crystal, space group, system, theory, calculated band gap [eV], experiment
SrCaBiI, R3m, -, HSE06, 1.7, -
B2 RuTi, -, "-4.5% strain along the [111] axis, no transverse cell relaxation", PBEsol, 0.0, "unstrained RuTi (B2, Pm-3m): band gap = 0 eV (a metal, no gap)"
LuO4Sb, "I4_1/a, no. 88", -, HSE12s, 4.6, -
BiNa2Te4Y, "P2/m, no. 10", -, r2SCAN+D3(BJ)-ATM, 1.7, -
YNi3Ag2, P6/mmm, -, HISS, 0.0, -
GaGeScZn, "Pmmm, no. 47", -, HSE06, 0.0, -
Al3Cd2InO8, "R-3m, no. 166", -, PBEsol, 1.9, -
Al2CdTe4, "P4/nbm, no. 125", -, WC, 0.0, -
Ag2CaP2Sr, "P-3m1, no. 164", -, M05-2X, 2.9, -
Al3AsInP3, "P3m1, no. 156", keeping the InGa3P3As lattice, LDA, 1.3, -
HfMo2N2, "Immm, no. 71", -, WC, 0.0, -
BrO4Sb3, "P4/mmm, no. 123", -, M06, 2.3, -
GaB2N2P, I-4m2, "-1.5% biaxial strain in the (110) plane, other dimensions held", PBEsol+D3(BJ), 0.7, -
Mo2Ta, "P4/mmm, no. 123", -, HSE06, 0.0, -
C4NbSi3, "R3m, no. 160", -, OFR2, 0.0, -
Cd3O2S2Zn, "C2, no. 5", -, HSE06, 1.5, -
Hg2MgS6Zn3, "P3m1, no. 156", -, evGW0@r2SCAN, 1.9, -
Cl2La2OPb2S3, "Pm, no. 6", -, HSE06, 2.3, -
AuLaS2, "Pnnm, no. 58", -, TPSSh, 2.3, -
Ag3Li2NaSb2, "P3m1, no. 156", -, HSE06, 0.0, -
Sr2AuAg, P4/mmm, -, HSE06, 0.0, -
InSiTe3, "P-31m, no. 162", "-2.4% strain along the [1-100] axis, no transverse cell relaxation", HSE06+D3, 1.0, -
cadmium indium selenide, "I4/m, no. 87", -, DD-r2SCANH, 2.2, "CdIn2Se4 (α, P-42m): band gap = 1.51 eV (indirect, absorption edge)"
Ge2ZrTiO8, Imm2, -, DD-RSH-CAM, 4.6, -
manganese monoxide, "Cmc2_1, no. 36", -, HSE06, 2.0, "MnO (manganosite, Fm-3m): band gap = 3.6 eV"
alpha-tin(II) sulfide, "Pnma, no. 62", under 4 GPa pressure, v2-sregTM, 0.6, "SnS (orthorhombic (GeS-type, Pnma)) at ambient pressure: band gap = 1.16 eV (single crystal, 20 K, x-polarised optical absorption)"
tetragonal lanthanum vanadate, "I4_1/amd, no. 141", -, PBEsol0, 5.3, "LaVO4 (monoclinic monazite, P21/c): band gap = 3.5 eV (powder)"
potassium bismuth sulfide, "R3m, no. 160", under 3 GPa pressure, GLLB-SC, 2.8, "KBiS2 (R-3m): optical gap = 1.55 eV (at room temperature, by diffuse reflectance, on a powder)"
Mo2Nb, "Cmmm, no. 65", keeping the WMo2 lattice, HISS, 0.0, -
Br2KRb, "R-3m, no. 166", -, HSE06, 5.4, -
AlAuS2, "R-3m, no. 166", ε_biax = -1% in the (0001) plane, r2SCAN0, 3.4, -
CdHg2O5Zn2, "R3m, no. 160", -, HSE06, 0.5, -